Simulation summary

TaMo3Se7Te (P3m1) by optB86b-vdW (remark: doubtful: it includes the strain energy of another functional's geometry) => formation energy from the elements -0.65 eV atom⁻¹
tetragonal Ag2MgSiO4 (#121) by HSE06 => formation energy from the elements -1.79 eV atom⁻¹
stannite Cu2CdSnS4 by HSE12 => atomic volume 21.5 Å^3/atom
CaMg5P4 (P-3m1) by r²SCAN => lattice parameter a 4.187 Å, unit cell dimension c 13.49 Å, density ρ 2.314 g cm⁻³, average nearest-neighbour interatomic distance 2.618 Å
tetragonal CdGa2O4 (#111) by mBEEF => formation energy from the elements -1.79 eV atom⁻¹; vs experiment: CdGa2O4 (Fd-3m): formation enthalpy = -2.008 eV/atom (298 K)
monoclinic GaAl3N2P2 (#6), uniaxial strain ε = +3% along [001] by r²SCAN => distance from P to its farthest first-shell neighbor 2.409 Å, average Poisson strain -0.733 %
monoclinic Pb4Mg2S3Se3 (#12) by DD-r2SCANH => calculated band-gap energy 1.32 eV
tetragonal Ti4TaPd3 (#123) by r2SCAN+SOC => atomic volume 16.0 Å^3/atom
rhombohedral La2Ge2Te (#166) by PBEsol => lowest ω_opt(Γ) (< 0 if imaginary) 91.51 1/cm
orthorhombic LiIO3 (#31) by PBEsol => electron band mass 0.64 m0
rocksalt HfN, applied [110]–[001] shear of +3.6% by r²SCAN => ρ(300 K) 15.8 uOhm cm; vs experiment: unstrained HfN (NaCl type, Fm-3m): resistivity = 32 μΩ cm
MgAs2 (P21/m) by PBEsol => lowest ω_opt(Γ) (< 0 if imaginary) 39.56 1/cm
BaSrSnGe (Amm2) by HSE12s => lowest ω_opt(Γ) (< 0 if imaginary) 66.38 1/cm
tetragonal Ag2AuCu (#123) by MACE-MPA-0 (machine-learned potential) => second-order elastic constant C44 42.95 GPa, ν_VRH 0.374, aggregate compressional wave velocity VP 3.406 km s⁻¹, speed of sound (shear waves, polycrystal) 1.527 km s⁻¹, elastic Debye temperature θD 201.4 K
orthorhombic HfTiCoNi (#38) by r²SCAN => density ρ 9.809 g cm⁻³, average nearest-neighbour interatomic distance 2.563 Å, lattice parameter a 4.036 Å, lattice parameter b 3.017 Å, unit cell dimension c 9.564 Å, average distance from the Ti site to its 7 nearest neighbors 2.587 Å
MgZnO2 (P-4m2), at 3 GPa by r²SCAN => mean κ_lat (T = 300 K) 47.00 W m⁻¹ K⁻¹, κL (⊥ c, 300 K) 51.58 W m⁻¹ K⁻¹, κL along the c axis at room temperature 37.83 W m⁻¹ K⁻¹, mean phonon thermal conductivity κph at room temperature, excluding phonon-isotope scattering 51.75 W m⁻¹ K⁻¹
hexagonal Cu3In2Ge (#191) by PBEsol => mean density of states in a window of roughly ±0.2 eV centred on EF 0.371 states/eV per atom
BaTa2O6 (P-31m), +0.8% biaxial strain in the (0001) plane by TASK => calculated lowest direct band-gap energy E_dir 5.378 eV; vs experiment: unstrained BaTa2O6 (tetragonal, P4/mbm): band gap = 3.8 eV
tetragonal WPt3 (#123) by HSE06 => atomic volume 15.2 Å^3/atom
hexagonal HfCu2 (#191), +2.25% (0001) biaxial strain, out-of-plane dimension fixed by SG4 => lowest ω_opt(Γ) (< 0 if imaginary) 112.1 1/cm
ZrP2O6F2 (P-3m1) by vdW-DF-cx => calculated lowest direct band-gap energy E_dir 3.947 eV
tetragonal YTi2TaO8 (#119) by MACE-MPA-0 (machine-learned potential) => Hill-averaged shear modulus GH 36.43 GPa, E_Hill 102.7 GPa, second-order elastic constant C11 311.7 GPa, second-order elastic constant C12 97.05 GPa, second-order elastic constant C13 126.4 GPa, second-order elastic constant C33 378.4 GPa
tetragonal AgAlO2 (#122) by HSE06 => calculated band-gap energy 2.32 eV; vs experiment: AgAlO2 (β, cristobalite type): band gap = 2.95 eV
trigonal Ta2ZrV2N5 (#156), at the lattice parameters of Ta2NbV2N5 by HSE06 => mean density of states in a window of roughly ±0.2 eV centred on EF 0.158 states/eV per atom
monoclinic La3YPd4O10 (#6) by PBEsol => atomic volume 13.3 Å^3/atom
trigonal YTi2N3 (#164) by PBEsol => ρ(300 K) 24.3 uOhm cm
Ca4RuIrRh2N4 (Fmmm) by PBEsol => mean density of states in a window of roughly ±0.4 eV centred on EF 0.443 states/eV per atom, Hill-averaged shear modulus GH 61.20 GPa, E_Hill 157.0 GPa, frequency of the highest optical mode at Γ in the computed cell 831.8 1/cm, ΔE_mix vs. Pmmm Ca2IrRhN2 and Pmmm Ca2RuRhN2 -2.027 meV/atom, ν_VRH 0.282
ilmenite-type MgGeO3 (#148), (10-10) biaxial strain, ε = -1.5% by MACE-MPA-0+D3(BJ) (machine-learned potential) (remark: without LO-TO splitting) => top zone-centre optical mode 702 1/cm; vs experiment: unstrained MgGeO3 (R-3): highest zone-centre phonon = 722 cm⁻¹ (powder, Raman and infrared spectroscopy)
Ba3CaSe4 (Cmmm) by r²SCAN => formation energy from the elements -2.33 eV atom⁻¹
CsSnF2Br (Cm), -1.5% uniaxial strain along [010] by LDA => calculated band-gap energy 2.83 eV
tetragonal WPt4Al3 (#123) by LDA => mean density of states in a window of roughly ±0.2 eV centred on EF 0.551 states/eV per atom
hexagonal AuCoSe2 (#194) by PBEsol => mean density of states in a window of roughly ±0.2 eV centred on EF 0.308 states/eV per atom, Hill-averaged shear modulus GH 27.65 GPa, E_Hill 75.88 GPa, second-order elastic constant C11 115.1 GPa, second-order elastic constant C12 62.94 GPa, second-order elastic constant C13 79.50 GPa